We ran r2SCAN on orthorhombic TcVSrB6 (space group Imm2, #44) and found that its K0 is 214 GPa. We ran r2SCAN+U on monoclinic NiK5Ge2O8 (space group Cc, #9) and found that its formation energy per atom is -1.8 eV per atom. When Ca6Bi2As (space group P-62m) is calculated with r2SCAN, the largest site-resolved magnetic moment is 0.19 Bohr magnetons, the magnetic polarization J is 0.13 T, the unsigned degree of spin polarisation at EF is 99 % and the magnetic energy difference ΔE = E_other − EFM (lowest-energy other order) is 92 meV per magnetic atom. We ran r2SCAN on CoPd2Te4 (space group C2/m) and found that its largest site-resolved magnetic moment is 1.58 Bohr magnetons, its magnetic polarization J is 0.00 T, its unsigned degree of spin polarisation at EF is 0.0 % and its magnetic energy difference ΔE = E_other − EFM (lowest-energy other order) is -9 meV per magnetic atom. We ran HSE06 on trigonal HfK2F6 (space group P-3m1, #164) and found that its calculated lowest direct bandgap is 9.52 eV. We ran PBE on Cs2SrV4O12 (space group P4/mmm) and found that its formation energy per atom is -2.5 eV per atom. We ran r2SCAN on monoclinic Mn3Li2B2O7 (space group Cc, #9) and found that its formation energy per atom is -2.2 eV per atom. When HfO(OH)Cl (space group C2/m) is calculated with HSE06, the calculated lowest direct bandgap is 5.96 eV, the calculated fundamental gap including spin–orbit effects is 5.90 eV, the density is 5.64 g/cm3 and the E_compound − E_competing phases is 56 meV per atom. When tetragonal MnCuF4 (space group I4/mcm, #140) is calculated with PBE, the formation energy per atom is -1.9 eV per atom. When HfTiCoH4 (space group R3m) is calculated with r2SCANh, the cell volume per atom is 9 Å³ per atom. When Ca2FeH6 (space group Fm-3m) (start: r²SCAN) is calculated with GW (G0W0@r2SCAN), the calculated energy band gap is 3.0 eV. When cubic InNi4Lu (space group F-43m, #216) is calculated with r2SCAN, the net magnetic moment μ is 0.0 μB per atom. We ran r2SCAN+rVV10 on triclinic BaSbO5H3 (space group P-1, #2) and found that its modulus of rigidity (G) is 26 GPa and its Young's modulus E is 67 GPa. When TlTiF5 (space group I212121) is calculated with r2SCAN+U, the cell volume per atom is 16 Å³ per atom. We ran r2SCAN on tetragonal NiNb2C2 (space group I4/mmm, #139) and found that its net magnetic moment μ is 0.0 μB per atom. When orthorhombic Sb2Se3 is calculated with r2SCAN+rVV10, the cell volume per atom is 28 Å³ per atom. Measurements on it find a volume of 26.92 Å³/atom (diffraction). We ran r2SCAN+rVV10 on rhombohedral Ca2Ba2As2Te (space group R-3m, #166) and found that its formation energy per atom is -1.6 eV per atom. When tetragonal Zr2Si (space group I4/mcm, #140) is calculated with r2SCAN, the electrical resistivity due to phonon scattering at 300 K in the direction of highest conductivity, calculated with r²SCAN is 12.03 μΩ cm, the resistivity anisotropy ρ_max/ρ_min (r2SCAN) is 2.62, the ρph(77 K) from Ziman's formula with r2SCAN is 2.44 μΩ cm, the phonon-limited temperature coefficient of resistivity α (r2SCAN, 300 K) is 0.38 % per K, the r2SCAN Drude scattering time τ at 300 K is 19.1 fs and the r2SCAN plasma frequency is 3.54 eV. When hexagonal FrAs4O6Cl (space group P6/mmm, #191) is calculated with DD-r2SCANH with spin-orbit coupling, the smallest vertical gap relative to the band gap Eg, both from DD-r2SCANH is 0.20 eV. We ran HSE06 on triclinic HgBO2 (space group P-1, #2) and found that its calculated energy band gap is 3.2 eV. When rhombohedral DyKS2 (space group R-3m, #166) is calculated with r2SCAN+rVV10, the formation energy per atom is -2.2 eV per atom. When cubic CdNi4Lu (space group F-43m, #216) is calculated with r2SCAN, the modulus of rigidity (G) is 73 GPa and the Young's modulus E is 189 GPa. When WMo3Se4I4 (space group R3m) is calculated with optB86b-vdW, the net magnetic moment μ is 0.0 μB per atom. When Cs2MnPdF6 (space group Fm-3m) is calculated with r2SCAN, the net magnetic moment μ is 0.7 μB per atom.